Computed values

Formula, Symmetry, Case, Method, Remark, Atomic volume [Å^3/atom], experimental value
intermetallic CoCuAl₂, P6̄m2, -, EAM (force field), doubtful: it relaxed to a cell whose proportions differ from the given one's by over 8%, 14.0, -
SnGe2Te3, I4/mmm, -, SevenNet-l3i5 (machine-learned potential), -, 29.2, -
Ge₂N₄PbSi, I4̄, -, r²SCAN, -, 13.5, -
intermetallic Zr₂AgNi, P4/mmm, -, GGA-PBEsol, -, 17.4, -
yttrium tantalum niobium oxide Y₂TaNbO₈, C222, pressurized to 1.5 GPa, CHGNet 0.3.0 (machine-learned potential), -, 15.1, -
W2Sn2S7Se, Cm, -, PBE+D3(BJ), -, 20.7, -
cadmium iodide CdI₂, R3̄m, -, PET-OMat-S+D3(BJ) (machine-learned potential), -, 35.7, CdI2 (P3m1): volume = 35.47 Å³/atom (diffraction)
Ba2SnZrO6, P4/mmm, -, GGA-PBEsol, -, 14.3, -
3R-S₂Ta, -, -, DFT-LDA, -, 18.1, S2Ta (Fmm2): volume = 35.06 Å³/atom (diffraction)
CMoSiW, Pmm2, (100)-plane biaxial strain: +0.5%, PET-OMAD-S (machine-learned potential), -, 12.8, -
niobium tungsten sulfide NbWS₄, Cm, (100)-plane biaxial strain: -2.4%, PBE+D3(BJ), -, 17.1, -
calcium cobalt oxide CaCo₄O₈, R3̄m, "ε_[0001] = +1%, uniaxial", PET-OMat-S (machine-learned potential), -, 11.8, -
intermetallic Mg₁₀TlIn, C2, -, r²SCAN, -, 22.5, -
ordered Ta₀.₅Nb₀.₅P, Imm2, -, PW91, -, 16.0, -
PdPtNi6, Pmm2, spins alternating (100) planes, GGA-PBEsol, -, 11.5, -
indium gallium aluminum antimonide InGaAlSb₃, Cm, -, PET-OMAD-S+D3(BJ) (machine-learned potential), -, 29.6, -